Simulation summary

Crystal; Space group; Theory; Remark; Result; experiment
V3Ti; #225; r²SCAN; the magnetic order is undecided; "largest atom-resolved magnetic moment 1.74 μ_B; saturation magnetisation μ_0M_s 0.19 T; absolute spin polarisation at the Fermi level 1 %"; -
ULi2S3; #12; r²SCAN; the magnetic order is undecided; "largest atom-resolved magnetic moment 1.91 μ_B; saturation magnetisation μ_0M_s 0.19 T; absolute spin polarisation at the Fermi level 100 %; energy of the lowest non-ferromagnetic order relative to the ferromagnetic state 1 meV per magnetic atom"; -
Mn2O(BO3); P21/c; r2SCAN+U; -; "largest atom-resolved magnetic moment 4.16 μ_B; saturation magnetisation μ_0M_s 0.00 T; energy of the lowest non-ferromagnetic order relative to the ferromagnetic state -13 meV per magnetic atom"; -
FeTi3; #71; r²SCAN; -; "largest atom-resolved magnetic moment 1.20 μ_B; saturation magnetisation μ_0M_s 0.09 T; absolute spin polarisation at the Fermi level 15 %"; -
Mn4Zr3Ge4; #71; r²SCAN; -; "largest atom-resolved magnetic moment 3.31 μ_B; saturation magnetisation μ_0M_s 0.00 T; absolute spin polarisation at the Fermi level 0.00 %; energy of the lowest non-ferromagnetic order relative to the ferromagnetic state -78 meV per magnetic atom"; -
Co12YB6; #166; r²SCAN; -; "largest atom-resolved magnetic moment 1.35 μ_B; saturation magnetisation μ_0M_s 0.60 T; absolute spin polarisation at the Fermi level 29 %; energy of the lowest non-ferromagnetic order relative to the ferromagnetic state 5 meV per magnetic atom"; ordered moment 0.44 μB (for Co, mean over Co sites), saturation moment per atom 0.342 μB (SrNi12B6 type, 4.2 K)
TaNiO4; #13; r²SCAN; the magnetic order is undecided; "largest atom-resolved magnetic moment 0.89 μ_B; saturation magnetisation μ_0M_s 0.19 T; energy of the lowest non-ferromagnetic order relative to the ferromagnetic state 0.0 meV per magnetic atom"; -
Mn2Pt5Zn; P4/mmm; r²SCAN; -; "largest atom-resolved magnetic moment 4.13 μ_B; saturation magnetisation μ_0M_s 0.91 T; absolute spin polarisation at the Fermi level 5 %; energy of the lowest non-ferromagnetic order relative to the ferromagnetic state 23 meV per magnetic atom"; -
ZnMnSb; #11; r²SCAN; -; "largest atom-resolved magnetic moment 3.69 μ_B; saturation magnetisation μ_0M_s 0.00 T; absolute spin polarisation at the Fermi level 0.00 %; energy of the lowest non-ferromagnetic order relative to the ferromagnetic state -20 meV per magnetic atom"; -
Ni5SrP2; #166; r²SCAN; the magnetic order is undecided; "largest atom-resolved magnetic moment 0.20 μ_B; saturation magnetisation μ_0M_s 0.06 T; absolute spin polarisation at the Fermi level 26 %; energy of the lowest non-ferromagnetic order relative to the ferromagnetic state 0.0 meV per magnetic atom"; -
CoNi4H; P2/m; r²SCAN; -; "largest atom-resolved magnetic moment 2.04 μ_B; saturation magnetisation μ_0M_s 0.88 T; absolute spin polarisation at the Fermi level 70 %; energy of the lowest non-ferromagnetic order relative to the ferromagnetic state 6 meV per magnetic atom"; -
ZnCaBa; #129; r2SCAN+rVV10; the magnetic order is undecided; "largest atom-resolved magnetic moment 0.06 μ_B; saturation magnetisation μ_0M_s 0.01 T; absolute spin polarisation at the Fermi level 8 %; energy of the lowest non-ferromagnetic order relative to the ferromagnetic state 1 meV per magnetic atom"; -
RhNiSc4; #97; r²SCAN; -; "largest atom-resolved magnetic moment 0.19 μ_B; saturation magnetisation μ_0M_s 0.14 T; absolute spin polarisation at the Fermi level 40 %; energy of the lowest non-ferromagnetic order relative to the ferromagnetic state 5 meV per magnetic atom"; -
FeTb2C4; #72; r²SCAN; 4f moments left out; "largest atom-resolved magnetic moment 0.60 μ_B; saturation magnetisation μ_0M_s 0.00 T; absolute spin polarisation at the Fermi level 0.00 %; energy of the lowest non-ferromagnetic order relative to the ferromagnetic state -147 meV per magnetic atom"; -
Zn5Fe3; #65; r²SCAN; -; "largest atom-resolved magnetic moment 2.69 μ_B; saturation magnetisation μ_0M_s 0.83 T; absolute spin polarisation at the Fermi level 12 %; energy of the lowest non-ferromagnetic order relative to the ferromagnetic state 33 meV per magnetic atom"; -
Ti5Al2Sn; I4/mmm; r²SCAN; -; "largest atom-resolved magnetic moment 0.43 μ_B; saturation magnetisation μ_0M_s 0.00 T; absolute spin polarisation at the Fermi level 0.00 %; energy of the lowest non-ferromagnetic order relative to the ferromagnetic state -4 meV per magnetic atom"; -
Co3MnB4; #6; r²SCAN; -; "largest atom-resolved magnetic moment 2.20 μ_B; saturation magnetisation μ_0M_s 0.42 T; absolute spin polarisation at the Fermi level 64 %; energy of the lowest non-ferromagnetic order relative to the ferromagnetic state 12 meV per magnetic atom"; Co0.75Mn0.25B (alloy, Pnma): saturation moment per atom 0.2646 μB (VSM)
Y2Mn2Ni15; R-3m; r²SCAN; -; "largest atom-resolved magnetic moment 3.66 μ_B; saturation magnetisation μ_0M_s 0.73 T; absolute spin polarisation at the Fermi level 64 %; energy of the lowest non-ferromagnetic order relative to the ferromagnetic state 8 meV per magnetic atom"; -
VNiF6; #148; r2SCAN+U; -; "largest atom-resolved magnetic moment 1.75 μ_B; saturation magnetisation μ_0M_s 0.00 T; energy of the lowest non-ferromagnetic order relative to the ferromagnetic state -8 meV per magnetic atom"; -
Cr5S8; C2/m; r²SCAN; the magnetic order is undecided; "largest atom-resolved magnetic moment 2.60 μ_B; saturation magnetisation μ_0M_s 0.41 T; absolute spin polarisation at the Fermi level 99 %; energy of the lowest non-ferromagnetic order relative to the ferromagnetic state 0.0 meV per magnetic atom"; -
Ba2MoO4; I4/mmm; r²SCAN; -; "largest atom-resolved magnetic moment 0.91 μ_B; saturation magnetisation μ_0M_s 0.00 T; absolute spin polarisation at the Fermi level 0.00 %; energy of the lowest non-ferromagnetic order relative to the ferromagnetic state -59 meV per magnetic atom"; -
Mn3Hg2O8; #12; r2SCAN+U; -; "largest atom-resolved magnetic moment 2.68 μ_B; saturation magnetisation μ_0M_s 0.00 T; energy of the lowest non-ferromagnetic order relative to the ferromagnetic state -1 meV per magnetic atom"; -
Ga2Co3Ge; #65; r²SCAN; -; "largest atom-resolved magnetic moment 0.76 μ_B; saturation magnetisation μ_0M_s 0.32 T; absolute spin polarisation at the Fermi level 24 %; energy of the lowest non-ferromagnetic order relative to the ferromagnetic state 18 meV per magnetic atom"; -
face-centered cubic palladium; -; r²SCAN; -; "largest atom-resolved magnetic moment 0.44 μ_B; saturation magnetisation μ_0M_s 0.32 T; absolute spin polarisation at the Fermi level 79 %; energy of the lowest non-ferromagnetic order relative to the ferromagnetic state 12 meV per magnetic atom"; -